DFT results

When hexagonal BrCeO [P63/mmc, no. 194] is calculated with DFT-HSE06, the calculated least direct gap is 3.01 eV.
When tetragonal MgSiY [I4/mmm, no. 139] is calculated with DFT-r2SCAN, the volume is 22 Å³/atom.
We ran DFT-r2SCAN on monoclinic GePaPt [Cm, no. 8] (without spin polarization) and found that its density is 13.85 g/cm³ and its cohesive energy is 6.28 eV/atom.
When NaMn4O8 [P42/m] is calculated with DFT-HSE06, the formation energy is -1.8 eV/atom.
We ran DFT-PBEsol on TiNbCo2Sn2 [P-4m2] and found that its magnetic moment is 0.0 μB/atom.
We ran DFT-r2SCAN on MgP4 [C2/c] and found that its calculated band gap is 1.2 eV.
We ran DFT-r2SCAN on Ruddlesden–Popper Sr3Ti2O7 [I4/mmm] and found that its volume is 13 Å³/atom. In experiments on it, the volume is 12.92 Å³/atom (diffraction).
We ran DFT-PBE on monoclinic Ba2BiO6Tm [C2/m, no. 12] and found that its formation energy is -2.4 eV/atom.
We ran DFT-PBE on rhombohedral Cr3MnTe6 [R-3, no. 148] and found that its largest atomic moment is 3.75 μB, its magnetisation is 0.59 T, its size of the spin polarisation at Fermi level is 91 % and its lead of parallel spins over the best other order is 35.4 meV per magnetic atom.
When RbFeO4(CO)2 [P-421m] is calculated with DFT-r2SCAN (remark: the magnetic order is undecided), the magnetic moment is 0.1 μB/atom.
We ran DFT-r2SCAN on orthorhombic Cu2I3Tl [Cmcm, no. 63] and found that its density is 6.03 g/cm³, its energy above competing phases is 16 meV/atom and its cohesive energy is 2.65 eV/atom.
We ran r2SCAN+rVV10 on monoclinic HgO2Tl2 [C2/m, no. 12] and found that its magnetic moment is 0.0 μB/atom.
We ran DFT-r2SCAN on rhombohedral CdMgN6Re3 [R3, no. 146] and found that its volume is 11 Å³/atom.
When orthorhombic CuFeO4Si [Imma, no. 74] is calculated with r2SCAN+U, the formation energy is -1.9 eV/atom.
When Fe2P [P-62m] is calculated with DFT-PBE, the formation energy is -0.5 eV/atom. In the lab, Fe2P (P-62m) shows a formation enthalpy of -39 kcal/mol (298 K).
When CaBePH [P3m1] is calculated with r2SCAN+rVV10, the volume is 13 Å³/atom.
We ran DFT-r2SCAN on NaFe(SeO4)2 [C2/m] and found that its volume is 13 Å³/atom. Experimentally, it has a volume of 13.34 Å³/atom (diffraction).
When Li4TlI5 [I4/m] is calculated with r2SCAN+rVV10, the density is 4.72 g/cm³, the energy above competing phases is 51 meV/atom and the cohesive energy is 2.80 eV/atom.
We ran r2SCAN+rVV10 on triclinic Co3Na3Ni11O28 [P1, no. 1] and found that its formation energy is -1.2 eV/atom.
We ran DFT-r2SCAN on orthorhombic CrLi3O4 [Pmn21, no. 31] and found that its formation energy is -2.2 eV/atom.
We ran DFT-r2SCAN on Mo3Ru3H4 [P3m1] and found that its bulk modulus is 292 GPa.
We ran DFT-r2SCAN on cubic Be3Ni4P [Im-3m, no. 229] and found that its magnetic moment is 0.0 μB/atom.
When Bi2CoHfO6 [P21/c] is calculated with r2SCAN+U, the formation energy is -2.0 eV/atom.
When BeCN2 [I-4m2] is calculated with r2SCAN+rVV10, the calculated band gap is 4.1 eV.
When cubic perovskite NbO3Sr [Pm-3m, no. 221] (bands: r2scan) is calculated with DFT-r2SCAN, the width W of the frontier d bands is 3.86 eV, the strongest hopping in the frontier d bands is 0.418 eV and the spread of the frontier d orbitals' levels is 0.00 eV.
When MgMnS2 [P-6m2] is calculated with r2SCAN+rVV10, the calculated least direct gap is 1.91 eV.
When cubic Mg3NSb [Pm-3m, no. 221] is calculated with DFT-r2SCAN, the density is 4.23 g/cm³, the energy above competing phases is -37 meV/atom and the cohesive energy is 3.25 eV/atom.
When Cu6I5Cl [P3m1] is calculated with r2SCAN+rVV10, the volume is 25 Å³/atom.
When tetragonal FeS [P4/nmm, no. 129] is calculated with DFT-HSE06, the formation energy is -0.7 eV/atom. As measured, FeS (troilite, P-62c) has a formation enthalpy of -100 kJ/mol (298.15 K).
We ran DFT-HSE06 on orthorhombic ordered Cs0.75Li0.25Sn [Cmcm, no. 63] and found that its calculated band gap is 1.3 eV.
When KTlHgF6 [P-6] is calculated with DFT-r2SCAN, the formation energy is -2.1 eV/atom.
When akimotoite (MgO3Si) [R-3, no. 148] is calculated with DFT-r2SCAN, the formation energy is -3.0 eV/atom. As measured, it has a formation enthalpy of -1509 kJ/mol, or -3.128 eV/atom (akimotoite, 298 K).